At the r2SCAN+U level, LiFeO₂ (#180) shows a net magnetic moment of 0.00 μB/atom.

At the r2SCAN level, Cr₄CoGaGe₂ (#140) (remark: the magnetic order is undecided) shows a largest atomic moment of 3.09 μB, a magnetisation of 0.18 T, a size of the spin polarisation at Fermi level of 7 % and a lead of parallel spins over the best other order of -223 meV per magnetic atom.

According to r2SCAN+U, Cs₂NaCrCl₆ (#225) has a formation energy of -1.96 eV/atom.

At the r2SCAN level, Ba₅OTe₄ (#129) shows a net magnetic moment of 0.00 μB/atom.

At the r2SCAN+U level, Fe₄Al₃CrO₁₂ (#146) shows a computed band gap of 1.97 eV.

At the r2SCAN level, ZrCoSn (P-62m) shows a shear modulus of 78 GPa and a Young's modulus of 197 GPa.

At the PBE level, Mg₅Au₂P₄ (#111) shows a net magnetic moment of 0.00 μB/atom.

According to r2SCAN+rVV10, Na2Li4S3 (P4/nmm) has a net magnetic moment of 0.00 μB/atom.

According to PBE0, LiBC₂O₆ (#5) has a volume of 10.9 Å³/atom.

At the r2SCAN with independent particles and HSE06's gap, at long wavelengths level, K2PbNi2(CN)4 (Fmm2) (gap: HSE06, wavelength: 589, thickness: 500) shows a long-wave refractive index by independent particles of 3.88 and a long-wave birefringence by independent particles of 2.929.

According to r2SCAN+U, CrSbO₄ (#109) has a largest altermagnetic splitting of 0.40 eV, a mean altermagnetic splitting of 0.073 eV and a lead of the best altermagnetic order over the best other of 4.0 meV per magnetic atom.

According to r2SCAN, Gd2PtTl (P4/mmm) has a formation energy of -0.85 eV/atom.

At the r2SCAN+U+rVV10 level, CoMn₂O₄ (#74) shows a volume of 10.7 Å³/atom.

Measurements on PtBr2 (phase not stated) find a formation enthalpy of -19.2 kcal/mol, or -0.278 eV/atom (298 K). According to r2SCAN+rVV10, PtBr₂ (#12) has a formation energy of -0.22 eV/atom.

At the DD-RSH-CAM with spin-orbit coupling level, Rb2HgSiS4 (I-42m) shows a computed excess of the least direct gap over the band gap by DD-RSH-CAM of 0.19 eV.

At the r2SCAN level, LuRh₂In₂ (#139) shows a volume of 20.8 Å³/atom.

According to r2SCAN, MoPt₂Al₇ (#99) has a formation energy of -0.63 eV/atom.

In the lab, FeO (Fm-3m) shows a formation enthalpy of -272 kJ/mol (powder, tabulated thermochemical value). At the r2SCAN+U level, FeO (#115) shows a formation energy of -1.37 eV/atom.

At the r2SCAN level, V₂As₃ (#12) (remark: the magnetic order is undecided) shows a net magnetic moment of 0.50 μB/atom.

According to r2SCAN+rVV10, Gd2O2Te (I4/mmm) has a net magnetic moment of 0.00 μB/atom.

At the r2SCAN+U level, Ba₃BiMnF₅ (#166) shows a largest atomic moment of 4.48 μB, a magnetisation of 0.00 T and a lead of parallel spins over the best other order of -149 meV per magnetic atom.

At the r2SCAN level, Ca₃La₃Lu₃Ir (#194) shows a volume of 34.6 Å³/atom.

At the r2SCAN level, Ba3VO5 (I4/mcm) shows a density of 5.75 g/cm³, an energy above competing phases of -10 meV/atom and a cohesive energy of 5.72 eV/atom.

As measured, TlCl (Pm-3m) has a cohesive energy of 508 kJ/mol (heats of formation). At the AFQMC on cohesion (with the RPA's size correction) level, TlCl (#221) shows a cohesive energy by AFQMC of 3.02 eV per atom and a share of the cohesive energy that comes from correlation of 43 %.